(001) K4BaNb5O15 surface (P4/mmm), slab: large by r2SCAN -> adsorption energy of H by r2SCAN 0.29 eV
delafossite CuGaO2 by r2SCANh -> calculated least direct gap 3.35 eV, calculated band gap with spin-orbit coupling 2.18 eV, density 6.34 g/cm³, energy above competing phases -20 meV/atom [experimental value: band gap 2.55 eV (powder, optical absorption), density 6.034 g/cm³ (X-ray); CuGaO2 (Pna21): band gap 1.47 eV (powder, diffuse reflectance absorption edge)]
PbS2 (I4/mcm), interstitial Cu by the study of a defect (r2SCAN, against HSE06's band edges) -> defect's formation energy in mid-gap, under the growth that favours it 1.41 eV, interstitial's formation energy in mid-gap, from its element 0.84 eV
(241) Nb15MoB16 surface (Cmm2) by r2SCAN -> surface energy 3.10 J/m2
θ-Al2O3 (C2/m) by r2SCAN -> magnetic moment 0.00 μB/atom
(010) Sr2GdMoO6 surface (P2_1/c) by r2SCAN -> surface energy 1.03 J/m2
TiNb2C2 (R-3m) by r2SCAN+rVV10 -> formation energy -0.79 eV/atom
orthorhombic CaSnO3 by r2SCANh -> volume 12.3 Å³/atom [experimental value: volume 12.42 Å³/atom (diffraction)]
Lu2RuIr3 (P6_3/mmc) by r2SCAN -> volume 17.2 Å³/atom
NaCuHfSe3 (Pnma) by HSE06 -> calculated least direct gap 1.13 eV, calculated band gap with spin-orbit coupling 1.11 eV [experimental value: NaCuHfSe3 (P21/m): band gap 1.3 eV (powder, diffuse reflectance)]
CaSnGeO5 (C2/c) by r2SCAN for the defects, against the other code's G0W0 band edges -> p-type doping limit above G0W0's valence-band top 1.91 eV, n-type doping limit below G0W0's conduction-band bottom 0.05 eV
TbNi4As2 (P42/mnm) by r2SCAN -> density 9.28 g/cm³, energy above competing phases 9 meV/atom, states at Fermi level 0.73 per eV per atom
BaFeTeO6 (P312) by r2SCAN+U (remark: the magnetic order is undecided) -> magnetic moment 0.44 μB/atom
HfAs2 (Pnma), (210) surface by r2SCAN -> adsorption energy of whole CH4 in r2SCAN -0.29 eV
Ba3Al2Sn2 (Immm) by PBEsol -> volume 34.5 Å³/atom [experimental value: volume 35.41 Å³/atom (diffraction)]
(103) PrPd2Si2 surface (I4/mmm) by r2SCAN -> surface energy 1.27 J/m2